## MgH2O2, cadmium dopant on a magnesium site in a sheet, 1 in 7
r2SCAN meta-GGA results
ionization potential: 4.52 eV

## rhombohedral ReAg2Cl6 (R-3), two-dimensional crystal, 2 layers
r2SCAN meta-GGA results
ionization potential: 6.72 eV

## CdI2-type MgBr2, two-dimensional crystal, 3 layers
HSE06@PBE results
ionization potential: 8.12 eV

## monoclinic Ti2S3Se (Cm), two-dimensional crystal, 2 layers
PBE+D3(BJ) results
remark: doubtful
ionization potential: 6.07 eV

## CuPt-ordered Ga2PAs (R3m), (11-20) facet, 5.9 Å film
DFT (PBEsol) results
ionization potential: 5.18 eV

## HfSSe, two-dimensional crystal
r2SCAN meta-GGA results
ionization potential: 6.15 eV

## NaC (I41/acd), (110) surface, 4.7 Å film
DFT (PBE) results
ionization potential: 4.63 eV

## GeBi2Te4 (R-3m), sheet, 2 layers
r2SCAN+rVV10 results
ionization potential: 5.14 eV

## GaAlN2 (P3m1), (11-20) surface, 4.7 Å film
DFT (PBEsol) results
ionization potential: 5.52 eV

## Bi2Sb2S3Te3 (Cm), sheet, 2 layers
DFT-LDA results
ionization potential: 5.49 eV

## half-Heusler LiZnP, (1 1 0) facet, 18.3 Å film
PBE0@PBE results
ionization potential: 5.01 eV

## Ga2Al2P3Cl3, (100) film, about 10 Å thick (on the ordered crystal's own axes), with Sb for the outermost P
DFT-LDA results
ionization potential: 5.22 eV

## alpha-CdSO4 (Pmn21), (100) surface, 6.5 Å film
r2SCAN meta-GGA results
ionization potential: 7.95 eV

## trigonal MgZnO2 (P3m1), (11-20) facet, 6.5 Å film
DFT (PBE) results
ionization potential: 5.53 eV

## In6TeS5, sheet
DFT (PBE) results
remark: doubtful
ionization potential: 5.96 eV

## monoclinic BaNCSCl (P21/m), (0 1 0) facet, 11.4 Å film
DFT (PBEsol) results
ionization potential: 5.60 eV

## zinc-blende GaP (F-43m), (110) surface, 9.6 Å film
PBE+D3(BJ) results
ionization potential: 5.33 eV
lab value: ionisation energy = 6.01 eV ((110) face)

## trigonal Al2PAs (P3m1), (11-20) facet, 5.9 Å film
HSE06 hybrid DFT results
ionization potential: 6.03 eV

## orthorhombic SnGeSeTe (Pmc21), two-dimensional crystal, 3 layers
DFT-LDA results
remark: doubtful
ionization potential: 4.52 eV

## rhombohedral InAlPSb (R3m), (11-20) facet, 4.3 Å film
revTPSS results
ionization potential: 5.36 eV

## BiSbSe3, two-dimensional crystal
HSE06@PBE results
ionization potential: 5.93 eV

## rock-salt ScN (Fm-3m), (0 0 1) facet, 6.8 Å film
WC results
ionization potential: 3.50 eV

## monoclinic SnPtSe4 (P2/m), two-dimensional crystal, 2 layers
DFT-LDA results
ionization potential: 5.38 eV

## trigonal CdZnTe2 (P3m1), (11-20) facet, 4.5 Å film
DFT (PBE) results
ionization potential: 5.61 eV